First-principles data

r²SCAN run on BeCd2ZnS4 in R3m, +2.4% uniaxial strain along [11-20] (remark: without LO-TO splitting) finished: highest optical phonon frequency at Γ = 609 cm⁻¹
MACE-MPA-0 (machine-learned potential) run on Ba2LaTaO6 (barium lanthanum tantalum oxide) in R-3, rhombohedral, +2.4% uniaxial strain along [1-100] (remark: without LO-TO splitting) finished: highest optical phonon frequency at Γ = 731 cm⁻¹
SOGGA run on CuAgCoBr4 (copper silver cobalt bromide) in I-4, tetragonal, +3% uniaxial strain along [110] (remark: without LO-TO splitting) finished: highest optical phonon frequency at Γ = 245 cm⁻¹
MACE-MPA-0 (machine-learned potential) run on NiB in Cmcm, +6.75% shear strain between [100] and [010] (remark: without LO-TO splitting) finished: highest optical phonon frequency at Γ = 696 cm⁻¹
HSE06 run on stannite Cu2ZnGeS4 in I-42m, tetragonal, -1% biaxial strain in the (001) plane (remark: without LO-TO splitting) finished: highest optical phonon frequency at Γ = 393 cm⁻¹
HSE06 run on CsKCd2SPo2 in Cm, monoclinic (remark: without LO-TO splitting) finished: highest optical phonon frequency at Γ = 308 cm⁻¹
GGA-PBEsol run on ZrSc7Sn4 intermetallic in I-42m, tetragonal (remark: without LO-TO splitting) finished: highest optical phonon frequency at Γ = 268 cm⁻¹
BEEF-vdW run on K2BaO2 (potassium barium oxide) in P-3m1, trigonal (remark: without LO-TO splitting) finished: highest optical phonon frequency at Γ = 331 cm⁻¹
SevenNet-0 (machine-learned potential) run on Ca3Sc2Os intermetallic in P4/mmm, tetragonal (remark: without LO-TO splitting) finished: highest optical phonon frequency at Γ = 230 cm⁻¹
PET-OMat-S (machine-learned potential) run on VZrCN in R3m, rhombohedral (remark: without LO-TO splitting) finished: highest optical phonon frequency at Γ = 625 cm⁻¹
r²SCAN run on Hg3S2Se in P6_3mc, hexagonal (remark: without LO-TO splitting) finished: highest optical phonon frequency at Γ = 269 cm⁻¹
N12 run on Ta2Mo3 intermetallic in I4/mmm, tetragonal (remark: without LO-TO splitting) finished: highest optical phonon frequency at Γ = 272 cm⁻¹
HSE06+D3(BJ) run on NaTaOCl4 in C2, monoclinic, -1.6% biaxial strain in the (100) plane (remark: without LO-TO splitting) finished: highest optical phonon frequency at Γ = 524 cm⁻¹
r²SCAN run on LuSc3S4F4 in I4mm, tetragonal (remark: without LO-TO splitting) finished: highest optical phonon frequency at Γ = 430 cm⁻¹
GGA-PBEsol run on RbK2TlBr4 (rubidium potassium thallium bromide) in P2/m, monoclinic (remark: without LO-TO splitting) finished: highest optical phonon frequency at Γ = 128 cm⁻¹
r²SCAN run on Y6Pd2LiHg3 in I4mm (remark: without LO-TO splitting) finished: highest optical phonon frequency at Γ = 326 cm⁻¹
GGA-PBEsol run on VWRhPt intermetallic in Pmmm, orthorhombic, +4.5% shear strain between [100] and [001] (remark: without LO-TO splitting) finished: highest optical phonon frequency at Γ = 259 cm⁻¹
r²SCAN run on ordered Ga1.5Al1.5P2Bi in Pmm2, orthorhombic (remark: without LO-TO splitting) finished: highest optical phonon frequency at Γ = 435 cm⁻¹
rVV10 run on InAl2Se3 in C2/m, on the lattice of InAl2Te3 (remark: without LO-TO splitting) finished: highest optical phonon frequency at Γ = 354 cm⁻¹
GGA-PBEsol run on ordered Cs0.2Na0.8Cl in Immm, orthorhombic (remark: without LO-TO splitting) finished: highest optical phonon frequency at Γ = 224 cm⁻¹
HSE06 run on InAl5As3Sb3 in P3m1 (remark: without LO-TO splitting) finished: highest optical phonon frequency at Γ = 375 cm⁻¹
r²SCAN run on ZnP2 (zinc phosphide) in Pna2_1, orthorhombic (remark: without LO-TO splitting) finished: highest optical phonon frequency at Γ = 474 cm⁻¹
GGA-PBEsol run on CsBr in P63/mmc, on the lattice of CsI (remark: without LO-TO splitting) finished: highest optical phonon frequency at Γ = 66 cm⁻¹; vs experiment: unstrained CsBr (Pm-3m): highest zone-centre phonon 76.39 cm⁻¹ (measured phonon dispersion)
PET-OMat-S (machine-learned potential) run on ordered Mg0.25Cd0.75S in C2/m, monoclinic (remark: without LO-TO splitting) finished: highest optical phonon frequency at Γ = 265 cm⁻¹
r²SCAN run on Au3Cu5 intermetallic in Cmmm, orthorhombic, +2.4% biaxial strain in the (001) plane, other dimensions held (remark: without LO-TO splitting) finished: highest optical phonon frequency at Γ = 178 cm⁻¹
HSE06 run on TaMo5 intermetallic in P-3m1, trigonal (remark: without LO-TO splitting) finished: highest optical phonon frequency at Γ = 245 cm⁻¹
HSE06 run on CaPd2Zn2 in I4/mmm (remark: without LO-TO splitting) finished: highest optical phonon frequency at Γ = 181 cm⁻¹
rVV10 run on MgAl2SnO6 (magnesium aluminum tin oxide) in P-3m1, trigonal (remark: without LO-TO splitting) finished: highest optical phonon frequency at Γ = 896 cm⁻¹
GGA-PBEsol run on Mg4Zn3In intermetallic in P4/mmm, tetragonal (remark: without LO-TO splitting) finished: highest optical phonon frequency at Γ = 270 cm⁻¹
HSE06 run on BaSr2O3 (barium strontium oxide) in Immm, orthorhombic (remark: without LO-TO splitting) finished: highest optical phonon frequency at Γ = 352 cm⁻¹
LDA run on SrHgAsH in P3m1 (remark: without LO-TO splitting) finished: highest optical phonon frequency at Γ = 1201 cm⁻¹
HSE06 run on YAu2Si2 (yttrium gold silicide) in I4/mmm, tetragonal, +4.5% shear strain between [110] and [001] (remark: without LO-TO splitting) finished: highest optical phonon frequency at Γ = 496 cm⁻¹